First-principles data

rock-salt NbC [Fm-3m], -0.8% biaxial strain in the (111) plane by PET-OMat-S (machine-learned potential) => lowest optical phonon at the zone centre (negative if imaginary) 483.8 cm⁻¹
antifluorite lithium selenide, +1.6% [001] uniaxial strain by DFT (PBEsol) => Poisson's ratio (Hill average) 0.190, longitudinal speed of sound in a polycrystal 4.884 km/s, transverse speed of sound in a polycrystal 3.021 km/s, elastic Debye temperature 380.7 K
rhodium aluminide [P63/mmc, no. 194] by r2SCAN meta-GGA => bulk modulus 190 GPa
AlB2-type niobium diboride [P6/mmm, no. 191] by r2SCAN meta-GGA => volume 9.2 Å³/atom
aluminum antimonide, -1.5% [001] uniaxial strain by DFT (PBEsol) => shear modulus (Hill average) 29.16 GPa, Young's modulus (Hill average) 74.32 GPa, energy relative to the unstrained cell 1.072 meV/atom, uniaxial stress, positive in tension -0.792 GPa, Poisson's ratio (Hill average) 0.274; vs measured: unstrained AlSb (F-43m): Poisson's ratio 0.268 (isotropic average of measured elastic constants); unstrained AlSb (zincblende, F-43m): shear modulus 31.1 GPa (isotropic polycrystal average), Young's modulus 79.4 GPa (isotropic polycrystal average)
Cd3SnSe4 [P4/mmm, no. 123] by PET-OMAD-S (machine-learned potential) => bulk modulus 64 GPa
rock-salt SrO [Fm-3m], at 12 GPa by GW (G0W0@PBE) => calculated smallest direct gap 4.840 eV; vs measured: SrO (Fm-3m): smallest direct gap 5.79 eV (at X, at an unstated temperature, by optical measurements, on a single crystal)
fluorite-type CoSi2 [Fm-3m], -0.75% uniaxial strain along [001] by PET-MAD-S 1.6 (machine-learned potential) => volume 12.4 Å³/atom; vs measured: unstrained CoSi2 (Fm-3m): volume 12.87 Å³/atom (diffraction)
Pb2ZnSTe2 [P-3m1] by PET-OMAD-S (machine-learned potential) (remark: without LO-TO splitting) => highest zone-center phonon frequency 220 cm-1
AlBNP [R3m, no. 160], [1-100], [0001] shear strain component = +4.5% by PET-MAD-S 1.6+D3(BJ) (machine-learned potential) => energy relative to the unstrained cell 5.926 meV/atom, shear stress 3.679 GPa
LiGaGe [P63mc, no. 186] by MACE-MPA-0 (machine-learned potential) => volume 17.6 Å³/atom; vs measured: volume 17.07 Å³/atom (diffraction)
rock-salt scandium monosulfide [Fm-3m, no. 225], +1% isotropic strain within the (111) plane by PET-MAD-S 1.6 (machine-learned potential) => lowest optical phonon at the zone centre (negative if imaginary) 316.7 cm⁻¹